orthorhombic C₄CoEu (Pbam) by PBE+U -> net spin moment 1.0 μB/atom
cubic gallium nitride, (110) in-plane biaxial strain of -2.4% by PW91 -> strain energy Es 17.36 meV atom⁻¹, mean in-plane normal stress in the tension-positive convention -9.629 GPa
VSe₂ (vanadium diselenide), atomically thin sheet, biaxially strained in plane by +0.5% by HSE06 (remark: not the ground state; doubtful) -> largest atomic spin magnetic moment 1.244 μB
Ga5AlN6 (P3m1) by PBE -> lattice constant a 3.203 Å, c-axis lattice parameter 15.63 Å, theoretical density 5.496 g/cm³, average nearest-neighbor distance ⟨dNN⟩ 1.950 Å
monoclinic Al₂Cu₂S₃Se (C2) by PET-OMAD-S+D3(BJ) (machine-learned potential) -> lowest zone-center optical phonon frequency (negative if imaginary) 61.52 cm-1
Ti3CN2 (Cmmm) by LDA -> density of states within about 0.4 eV of the Fermi energy 0.352 states/eV per atom
tetragonal CdMn₄P₄S (I4/mmm) by MACE-MPA-0 (machine-learned potential) -> atomic volume 18 Å³ per atom
tetragonal CaGe₂Pd₂ (I4/mmm), (001) in-plane biaxial strain of +3% by LDA (VWN) -> density of states within about 0.2 eV of the Fermi energy 0.534 states/eV per atom
Zr3Ta2 (P3m1) by PBEsol -> atomic volume 20 Å³ per atom
rhombohedral GeSi₉ (R3m) by MACE-MPA-0 (machine-learned potential) -> C44 41.84 GPa, VRH Poisson's ratio 0.261, calculated Vickers hardness (empirical relation) 7.241 GPa, aggregate compressional wave velocity VP 7.537 km/s, isotropic aggregate VS 4.285 km/s, Debye temperature (elastic) 516.6 K
rhombohedral GeIn₂Pd₃ (R-3m) by SevenNet-0 (machine-learned potential) -> Voigt–Reuss–Hill shear modulus 15.28 GPa, E_Hill 44.00 GPa, C11 144.5 GPa, C12 103.0 GPa, C13 102.5 GPa, C33 205.4 GPa
trigonal MgO₃Zn₂ (P3m1), P3m1 ordered phase, 33% dissimilar pairs by PBE -> heat of formation -1.8 eV/atom
Mo6Cu7 (R-3m) by EAM (force field) -> Voigt–Reuss–Hill shear modulus 67.63 GPa, E_Hill 177.8 GPa, C11 291.9 GPa, C12 129.9 GPa, C13 96.63 GPa, C33 229.3 GPa
D022 niobium trialuminide, +1.2% uniaxial strain parallel to [001] by SevenNet-0 (machine-learned potential) -> strain energy Es 0.955 meV atom⁻¹, longitudinal stress in uniaxial tension (+) or compression (−) 1.624 GPa
orthorhombic Hf₃O₈Zr (C222) by r2SCAN -> calculated lowest direct band-gap energy E_dir 4.863 eV
MoSiC2 (P3m1) by PBEsol (remark: doubtful) -> density of states within about 0.2 eV of the Fermi energy 0.282 states/eV per atom
cubic Al₃GaN₄ (Pm-3m), (001) in-plane biaxial strain of +0.75% by LAK -> atomic volume 9 Å³ per atom
orthorhombic AsB₂Ga₂N₃ (Pmm2), pressurized to 2 GPa by GLLB-SC (remark: doubtful) -> hole effective mass (harmonic mean over directions) 0.405 m_e
trigonal F₅MnOV (P3₁) by PBE+U -> atomic volume 15 Å³ per atom
Ge3Hf3N8 (Pm) by optB88-vdW (remark: doubtful) -> hole effective mass (harmonic mean over directions) 1.417 m_e
hexagonal MoN (molybdenum mononitride) (P6₃/mmc), (0001) in-plane biaxial strain of +2% by PW91 -> density of states within about 0.2 eV of the Fermi energy 0.390 states/eV per atom
cubic rubidium lead iodide (Pm-3m) by PET-MAD-S 1.6 (machine-learned potential) -> atomic volume 51 Å³ per atom
orthorhombic Al₄As₂PSb (Pmm2), -1% uniaxial strain parallel to [001] by PBEsol -> strain energy Es 0.502 meV atom⁻¹, longitudinal stress in uniaxial tension (+) or compression (−) -0.647 GPa
GeSi3O8 (Immm), +0.75% biaxial strain in the (001) plane by MACE-MPA-0 (machine-learned potential) -> atomic volume 9 Å³ per atom
orthorhombic O₃PbSn (Amm2), (001) in-plane biaxial strain of -1.2% by AM05 -> atomic volume 14 Å³ per atom; vs measured: unstrained O3PbSn (Fd-3m): volume 15.39 Å³/atom (diffraction)
orthorhombic O₄SnW, (100) plane strained biaxially by +2%, remaining dimensions unchanged by PBEsol -> calculated band gap 1.1 eV; vs measured: unstrained O4SnW (α, Pnna): band gap 1.7 eV (approximate)
cubic Ga₂MnNi₃W₂ (Pn-3m) by PBE -> atomic volume 13 Å³ per atom
WPtSe2Te2 (P2/m) by PET-OMat-S (machine-learned potential) (remark: doubtful: it includes the strain energy of another functional's geometry) -> heat of formation -0.1 eV/atom
trigonal MoS₄W (P-3m1) by PBEsol -> calculated band gap 0.7 eV; vs measured: MoS4W (alloy, P63/mmc): band gap 1.4 eV (photoluminescence at ambient conditions)
tetragonal MgPbSSe (P4/mmm) by PET-OMat-S (machine-learned potential) -> lowest zone-center optical phonon frequency (negative if imaginary) -152.1 cm-1
TiTa2NbC4 (Cmmm), +1.6% biaxial strain in the (001) plane by LDA -> lattice constant a 6.307 Å, b lattice parameter 8.923 Å, c-axis lattice parameter 3.076 Å, theoretical density 10.56 g/cm³, average nearest-neighbor distance ⟨dNN⟩ 2.197 Å, shortest Ti–neighbor distance in the first coordination shell 2.181 Å
orthorhombic CdO₂Zn (Pmc2₁), (010) in-plane biaxial strain of +0.75% by PBE+D3(BJ) -> strain energy Es 0.485 meV atom⁻¹, mean in-plane normal stress in the tension-positive convention 0.814 GPa